Simulation summary

* Sc3Cu4Si2 in No. 189, with the lattice vectors of Sc3Zn4Si2: DFT (r2SCAN) mean density of states in a window of roughly ±0.2 eV centred on EF 0.558 states/eV per atom
* SrCaPtCu in No. 216: DFT (PBEsol) mean density of states in a window of roughly ±0.2 eV centred on EF 0.525 states/eV per atom, mean carrier speed at the Fermi energy 5.990 10⁵ m/s, Voigt–Reuss–Hill shear modulus 22.60 GPa, VRH Young's modulus 59.42 GPa, elastic constant C11 81.36 GPa, elastic constant C12 39.48 GPa
* LaCuO3 in R-3c, +1.2% uniaxial strain along [0001]: mBEEF mean density of states in a window of roughly ±0.2 eV centred on EF 0.260 states/eV per atom, strain energy per atom 0.211 meV/atom, σ (uniaxial, tension positive) 2.133 GPa
* HfPtNiIn in No. 216: DFT (r2SCAN) mean density of states in a window of roughly ±0.2 eV centred on EF 0.594 states/eV per atom, mean carrier speed at the Fermi energy 4.820 10⁵ m/s
* HfPdAgZn in No. 216: DFT (PBEsol) mean density of states in a window of roughly ±0.2 eV centred on EF 0.608 states/eV per atom, mean carrier speed at the Fermi energy 4.728 10⁵ m/s, Voigt–Reuss–Hill shear modulus 23.55 GPa, VRH Young's modulus 67.12 GPa, elastic constant C11 159.6 GPa, elastic constant C12 143.3 GPa
* ScAuGe in No. 186, +1% [11-20] uniaxial strain: DFT (LDA) mean density of states in a window of roughly ±0.2 eV centred on EF 0.305 states/eV per atom, strain energy per atom 0.716 meV/atom, σ (uniaxial, tension positive) 1.321 GPa
* W3Pd in No. 223: rSCAN mean density of states in a window of roughly ±0.2 eV centred on EF 0.910 states/eV per atom
* CdCu3O4 in No. 160: vdW-DF3-opt2 mean density of states in a window of roughly ±0.2 eV centred on EF 0.957 states/eV per atom
* cubic perovskite calcium ferrate(IV): DFT (PBEsol) mean density of states in a window of roughly ±0.2 eV centred on EF 0.223 states/eV per atom, spin polarisation near the Fermi level -34.35 %, max. atomic spin moment ms 2.615 Bohr magnetons; vs experimental value: CaFeO3 (Pnma): ordered moment 3.5 μB (for Fe, the larger of two Fe moments, in a spiral model, at 15 K, by neutron diffraction, on a powder)
* YTaAs in I4/mmm, +0.75% biaxial strain in the (001) plane: r2SCAN+SOC mean density of states in a window of roughly ±0.2 eV centred on EF 0.586 states/eV per atom, strain energy per atom 1.925 meV/atom, average in-plane normal stress (+ tensile, − compressive) 1.992 GPa
* TiRh4 in No. 139: hybrid DFT (HSE06) mean density of states in a window of roughly ±0.2 eV centred on EF 0.733 states/eV per atom
* Rh2PdSn in No. 139: r2SCAN+D3(BJ) mean density of states in a window of roughly ±0.2 eV centred on EF 1.228 states/eV per atom, mean carrier speed at the Fermi energy 2.770 10⁵ m/s, free-carrier plasma energy averaged over all directions 4.932 eV, ħω_p,ab 4.540 eV, intraband plasma frequency ωp (E ∥ c) 5.635 eV, (ρλ)_avg over directions 8.102 10⁻¹⁶ Ω m²
* AgIn2 in No. 129: mBEEF mean density of states in a window of roughly ±0.2 eV centred on EF 0.337 states/eV per atom
* HfTi2Ag3 in P4/mmm, on the lattice of HfTi2Zn3: DFT (LDA) mean density of states in a window of roughly ±0.2 eV centred on EF 1.514 states/eV per atom, spin polarisation near the Fermi level 3.45 %, max. atomic spin moment ms 0.253 Bohr magnetons
* TiTa4 in No. 166: DFT (LDA) mean density of states in a window of roughly ±0.2 eV centred on EF 1.484 states/eV per atom
* Zr3W2 in No. 139: r2SCAN-L mean density of states in a window of roughly ±0.2 eV centred on EF 1.523 states/eV per atom
* Ir3Ga2B in No. 25: DFT (PBEsol) mean density of states in a window of roughly ±0.2 eV centred on EF 0.291 states/eV per atom, Voigt–Reuss–Hill shear modulus 91.28 GPa, VRH Young's modulus 244.6 GPa, free-carrier plasma energy averaged over all directions 5.201 eV, (ρλ)_avg over directions 13.59 10⁻¹⁶ Ω m², Poisson's ratio (Voigt–Reuss–Hill average) 0.340
* Ti2VMo2 in R-3m: r2SCAN+SOC mean density of states in a window of roughly ±0.2 eV centred on EF 1.234 states/eV per atom
* Au2HgGeTe4 in I-42m: r2SCAN+D3(BJ) mean density of states in a window of roughly ±0.2 eV centred on EF 0.111 states/eV per atom
* InAuNiSn in P3m1, +1.5% biaxial strain in the (11-20) plane, other dimensions held: hybrid DFT (HSE06) mean density of states in a window of roughly ±0.2 eV centred on EF 0.408 states/eV per atom, mean carrier speed at the Fermi energy 9.564 10⁵ m/s, average in-plane normal stress (+ tensile, − compressive) 3.262 GPa
* AuCu in No. 166: AM05 mean density of states in a window of roughly ±0.2 eV centred on EF 0.306 states/eV per atom, mean carrier speed at the Fermi energy 11.22 10⁵ m/s, free-carrier plasma energy averaged over all directions 8.607 eV, ħω_p,ab 8.672 eV, intraband plasma frequency ωp (E ∥ c) 8.478 eV, (ρλ)_avg over directions 7.738 10⁻¹⁶ Ω m²
* Y2SiS in No. 141: DFT (PBEsol) mean density of states in a window of roughly ±0.2 eV centred on EF 0.247 states/eV per atom, Voigt–Reuss–Hill shear modulus 52.33 GPa, VRH Young's modulus 129.6 GPa, elastic constant C11 202.9 GPa, elastic constant C12 24.09 GPa, elastic constant C13 21.78 GPa
* WVSi2 in No. 99: hybrid DFT (HSE06) mean density of states in a window of roughly ±0.2 eV centred on EF 0.319 states/eV per atom, mean carrier speed at the Fermi energy 5.086 10⁵ m/s
* RuSi in Cmcm, on the lattice of PtSi: DFT (r2SCAN) mean density of states in a window of roughly ±0.2 eV centred on EF 0.841 states/eV per atom, mean carrier speed at the Fermi energy 4.091 10⁵ m/s, free-carrier plasma energy averaged over all directions 5.481 eV, (ρλ)_avg over directions 8.633 10⁻¹⁶ Ω m²
* TaMoSSe3 in No. 156: rev-vdW-DF2 mean density of states in a window of roughly ±0.2 eV centred on EF 0.446 states/eV per atom
* ZrMo3N2 in Amm2: mBEEF mean density of states in a window of roughly ±0.2 eV centred on EF 0.565 states/eV per atom
* ScPtCu in No. 63: HSE03 mean density of states in a window of roughly ±0.2 eV centred on EF 0.499 states/eV per atom
* τ-manganese aluminum, (110) biaxial strain, ε = -1.6%: r2SCAN+SOC mean density of states in a window of roughly ±0.2 eV centred on EF 0.500 states/eV per atom, max. atomic spin moment ms 2.782 Bohr magnetons, largest single-atom μ_orb (magnitude) 0.014 Bohr magnetons; vs experimental value: unstrained MnAl (τ, P4/mmm): ordered moment 1.94 μB (for Mn)
* Ir2TiAl4 in R-3m: DFT (LDA) mean density of states in a window of roughly ±0.2 eV centred on EF 0.352 states/eV per atom
* Ca2AuMg in No. 123, with the lattice vectors of Ca2AuAg: DFT (r2SCAN) mean density of states in a window of roughly ±0.2 eV centred on EF 0.732 states/eV per atom, mean carrier speed at the Fermi energy 5.169 10⁵ m/s, free-carrier plasma energy averaged over all directions 5.464 eV, ħω_p,ab 5.559 eV, intraband plasma frequency ωp (E ∥ c) 5.269 eV, (ρλ)_avg over directions 11.44 10⁻¹⁶ Ω m²
* TiCu2 in Fd-3m: hybrid DFT (HSE06) mean density of states in a window of roughly ±0.2 eV centred on EF 0.445 states/eV per atom, spin polarisation near the Fermi level -7.35 %, max. atomic spin moment ms 1.685 Bohr magnetons
* ScSn in Cmcm: DFT (r2SCAN) mean density of states in a window of roughly ±0.2 eV centred on EF 0.548 states/eV per atom, mean carrier speed at the Fermi energy 4.534 10⁵ m/s, free-carrier plasma energy averaged over all directions 3.670 eV, (ρλ)_avg over directions 17.84 10⁻¹⁶ Ω m²